Calculated properties

ZrHfSi2O8 (C222, No. 21), ε_[100] = -0.5%, uniaxial / PET-OMAD-S (machine-learned potential) / E_strain 0.177 meV atom⁻¹ / uniaxial stress (tension positive) -0.971 GPa
IrPd3La2Ge4 (P4mm, No. 99) / WC / density of states within about 0.2 eV of the Fermi energy 0.595 states/eV per atom
Al3MgB8 (Pmmm, No. 47) / PET-MAD-S 1.6 (machine-learned potential) / bulk elastic modulus 180 GPa
Ni3PtSiGe3 (Pm, No. 6) / PET-OMat-S (machine-learned potential) / ΔHf -0.37 eV/atom
Be4CdS5 (R3m, No. 160) / DFT (PBEsol) / calculated lowest direct bandgap 1.849 eV
YAl2Si2 (P-3m1), -1.2% uniaxial strain along [1-100] / DFT (PBE) / atomic volume 20.0 Å^3/atom [experiment: unstrained YAl2Si2 (P-3m1): volume 20.06 Å³/atom (diffraction)]
zinc-blende GeC (F-43m), +3% biaxial strain in the (001) plane, other dimensions held / PBE0@PBE / calculated lowest direct bandgap 4.437 eV
HfN (P63mc) / DFT (PBEsol) (remark: doubtful) / mean magnitude of the group velocity on the Fermi surface 4.142 10⁵ m/s
CuBi2AlSe5 (P3m1) / PET-OMAD-S (machine-learned potential) (remark: doubtful: it includes the strain energy of another functional's geometry) / ΔHf -0.38 eV/atom
Ba2AlTaO6 (Fm-3m) / DFT (PBEsol) / direction-averaged optical dielectric constant 4.712 / n_avg (long-wavelength limit, mean over directions) 2.171 / extraordinary minus ordinary refractive index 0.000
Ag10LaNa (P6/mmm, No. 191) / DFT (PBE) (remark: doubtful: it includes the strain energy of another functional's geometry) / ΔHf -0.08 eV/atom
magnesium orthogermanate (Mg2GeO4) (P-3m1, No. 164) / MACE-MPA-0 (machine-learned potential) / ΔHf -2.43 eV/atom
W3Mo5N8 (C2/m) / PET-OMAD-S (machine-learned potential) (remark: doubtful: the cells may differ in a second way, such as a distortion that only some of them made, so their differences needn't come from the stated change) / relative energy vs. Cm ordering 12.01 meV atom⁻¹
CsRbZrF6 (P-3m1), P-3m1 order with 100% unlike pairs / hybrid DFT (HSE06) / calculated band-gap energy 9.24 eV
Zr2MgO5 (Cmcm, No. 63), ε_biax = +0.75% in the (001) plane / HSE06@PBE / calculated lowest direct bandgap 6.508 eV
W2Zr3Si3 (P63/mcm, No. 193) / optB88-vdW (remark: doubtful: it includes the strain energy of another functional's geometry) / ΔHf -0.57 eV/atom
Ni2Ti2GeSi3 (Pm, No. 6), ε_[100] = -2%, uniaxial / DFT (PBE) / atomic volume 14.1 Å^3/atom
ZnMg4O5 (I4/mmm, No. 139) / DFT (PBE) / atomic volume 9.7 Å^3/atom
CdHgCu2S4 (P3m1) / PET-OMat-S (machine-learned potential) / G_Hill 14.93 GPa / isotropic Young's modulus in the Voigt–Reuss–Hill (VRH) scheme 41.43 GPa / elastic constant C11 79.47 GPa / elastic constant C12 49.98 GPa / elastic constant C13 45.89 GPa / elastic constant C33 117.4 GPa
Ga2YBN4 (P3m1, No. 156), lattice parameters set to ScGa2BN4 values / DFT (r2SCAN) / CBM effective mass 0.27 m₀
Zn5S3Te2 (R3m, No. 160), ε_[11-20] = -1%, uniaxial / PET-MAD-S 1.6 (machine-learned potential) / atomic volume 22.9 Å^3/atom
Ni3Ir (R-3m, No. 166) / SevenNet-0 (machine-learned potential) (remark: without LO-TO splitting) / ω_max(Γ) 286 cm^-1
Pb2SnHfO6 (P4/mmm) / DFT (PBE) (remark: doubtful: it includes the strain energy of another functional's geometry) / ΔHf -1.90 eV/atom
FeAg (R-3m), -0.8% biaxial strain in the (10-10) plane / MACE-MPA-0 (machine-learned potential) / E_strain 1.062 meV atom⁻¹ / mean in-plane stress (negative in compression) -1.436 GPa